Within SevenNet-0 (machine-learned potential), HfMoN2 (hafnium molybdenum nitride) (P-6m2, No. 187) is found to have a formation energy of -0.9 eV per atom.
L12 HfRh3 was studied in SevenNet-0 (machine-learned potential), where its volume equals 15 Å³ per atom. As measured, it has a volume of 14.96 Å³/atom (diffraction).
The (100) surface of CoP (Pnma) (7.5 Å film) was studied in DFT (LDA) (remark: doubtful: it includes the strain energy of another functional's geometry), where its surface energy equals 2.8 J/m².
germanium disulfide-II was studied in DFT-PBEsol, where its calculated widest gap near the Fermi level equals 2.311 eV and its calculated gap between filled and empty levels equals 2.311 eV. As measured, GeS2 (amorphous) has an optical gap of 3.15 eV.
Within DFT-PBEsol, MgCu (P4mm) is found to have a lattice constant a of 3.090 Å, a lattice constant c of 9.775 Å, a density of 4.688 g/cm³, a mean distance to the nearest neighbour of 2.622 Å and a shortest distance between two atoms of 2.482 Å.
Within WC, o-hafnium oxide (100) (Pca21, No. 29) (d_slab = 10.4 Å) is found to have an ionization potential of 7.1 eV.
Within DFT-PBE, molybdenum monocarbide (10-10) (P63/mmc, No. 194) (d_slab = 10.1 Å) is found to have a surface energy of 2.2 J/m².
Within DFT-PBE, HZO (100) (P21, No. 4) (d_slab = 15.3 Å) is found to have an electron affinity of 3.7 eV.
BaPbTi2O6 (barium lead titanium oxide) (Imm2, No. 44) was studied in r2SCAN+rVV10 (remark: doubtful: the cell and its end members may not have kept one structure), where its energy of mixing from BaTiO3 and PbTiO3 in the Amm2 structure equals 2.032 meV/atom.
Within DFT (LDA), dinickel germanide (10-10) (P63/mmc, No. 194) (d_slab = 6.9 Å) is found to have a work function of 4.8 eV.
InGaScAlO6 (R3) was studied in DFT-PBEsol, where its hole mass (harmonic mean over directions) equals 1.624 m_e and its energy of mixing from InGaAl2O6 and InGaSc2O6 in the R3 structure equals -1.020 meV/atom.
potassium fluoride (001) (Fm-3m, No. 225) (d_slab = 16.0 Å) was studied in DFT-r2SCAN, where its ionization potential equals 6.4 eV. Measurements on KF (Fm-3m) find an ionisation energy of 10.44 eV (photoelectric threshold).